Calculations on LaCrTeO₆ in P3̄1c with r²SCAN yield a mean atomic volume of 13.4 A^3/atom.
With PBE, we obtain for Cs₂PdI₂F₄ in C2/m (-1% uniaxial strain parallel to [010]) (remark: doubtful: the cell may not be fully relaxed) a mean atomic volume of 31.9 A^3/atom.
With PBEsol, we obtain for LaCu3Pt2 in P6/mmm (+0.8% uniaxial strain along [1-100]) a mean atomic volume of 16.5 A^3/atom.
Calculations on Au4PdIn2Sn in Pmm2 with PBEsol yield a mean atomic volume of 19.4 A^3/atom.
Calculations on SnC in P3m1 with PET-OMat-S (machine-learned potential) yield a mean atomic volume of 16.9 A^3/atom.
Calculations on Ba₂SbI in P4/mmm with PET-MAD-S 1.6 (machine-learned potential) yield a mean atomic volume of 44.1 A^3/atom.
With PBE, we obtain for cubic perovskite CaHfO₃ (under 2 GPa pressure) a mean atomic volume of 13.8 A^3/atom.
Calculations on ordered BiTe₀.₅Se₀.₅ in P3m1 (under biaxial strain of +2.25% in the (0001) plane) with revPBE+D3(BJ) yield a mean atomic volume of 31.1 A^3/atom.
With MACE-MPA-0 (machine-learned potential), we obtain for Ti₃GeO₈ in P3m1 (under biaxial strain of +2% in the (112̄0) plane) a mean atomic volume of 24.2 A^3/atom.
Calculations on CoNiO₂ in R3̄m (under biaxial strain of -3.6% in the (0001) plane) with SevenNet-l3i5 (machine-learned potential) (remark: doubtful: it relaxed to a cell whose proportions differ from the given one's by over 8%) yield a mean atomic volume of 9.4 A^3/atom.
With EAM (force field), we obtain for CoTi in Pm3̄m a mean atomic volume of 14.2 A^3/atom.
With PBEsol+U, we obtain for LaGe2TaO8 in I-4m2 a mean atomic volume of 12.6 A^3/atom.
Calculations on ordered In₀.₆₂₅Al₀.₃₇₅N in C2/m (under biaxial strain of +1% in the (010) plane) with PBEsol yield a mean atomic volume of 11.2 A^3/atom.
Calculations on Mo₃Fe₃AlGe in Pm (under biaxial strain of +1.6% in the (010) plane) with PET-OMat-S (machine-learned potential) yield a mean atomic volume of 14.2 A^3/atom.
With MACE-MPA-0 (machine-learned potential), we obtain for W₂MoO₉ in Cmmm (under biaxial strain of +1% in the (001) plane) a mean atomic volume of 15.9 A^3/atom.
Calculations on ordered Cd₀.₂₅Mg₀.₇₅S in P3m1 with PBEsol yield a mean atomic volume of 23.1 A^3/atom.
In the lab, unstrained SnO2 (P42/mnm) shows a volume of 11.92 Å³/atom (diffraction). With PET-MAD-S 1.6 (machine-learned potential), we obtain for tetragonal rutile SnO₂ (under biaxial strain of +1.6% in the (001) plane) a mean atomic volume of 12.3 A^3/atom.
Calculations on Pb₃S₂Se in I4/mmm with SevenNet-0 (machine-learned potential) yield a mean atomic volume of 28.1 A^3/atom.
In experiments on unstrained PtGe (Pnma), the volume is 16.08 Å³/atom (diffraction). With SevenNet-0 (machine-learned potential), we obtain for MnP-type PtGe (under biaxial strain of +0.5% in the (001) plane) a mean atomic volume of 16.9 A^3/atom.
In the lab, unstrained BaMnO3 (P63/mmc) shows a volume of 13.54 Å³/atom (diffraction). With MACE-MPA-0 (machine-learned potential), we obtain for 2H-BaMnO₃ in P6₃/mmc (under biaxial strain of +0.75% in the (0001) plane) a mean atomic volume of 14.6 A^3/atom.
As measured, RbAgO (I4/mmm) has a volume of 23.74 Å³/atom (diffraction). Calculations on RbAgO in I4/mmm with MACE-MPA-0+D3(BJ) (machine-learned potential) yield a mean atomic volume of 24.5 A^3/atom.
Calculations on CoNiCu in C2 with MACE-MPA-0 (machine-learned potential) yield a mean atomic volume of 11.3 A^3/atom.
With PBEsol, we obtain for GeSb₂Se₂Te₂ in Imm2 a mean atomic volume of 28.4 A^3/atom.
Experimentally, Si (Fd-3m) has a volume of 20.02 Å³/atom (diffraction). With MACE-MPA-0 (machine-learned potential), we obtain for open-framework Si (Si24) a mean atomic volume of 21.7 A^3/atom.